Simulation summary

Mn3N2 [#139] was studied in GGA-PBEsol (remark: not the ground state), where its density of states within about 0.2 eV of the Fermi level equals 0.704 states/eV per atom, its spin polarisation near the Fermi level equals -32.32 %, its largest spin moment on one atom equals 2.721 μB, its magnetocrystalline anisotropy (positive for an easy axis) equals -0.172 meV/atom, its magnetocrystalline anisotropy per volume (positive for an easy axis) equals -2.964 MJ/m³ and its orbital moment of the most magnetic element equals -0.002 μB. In the lab, it shows an ordered moment of 3.4 μB (for Mn, 11 K, neutron powder diffraction).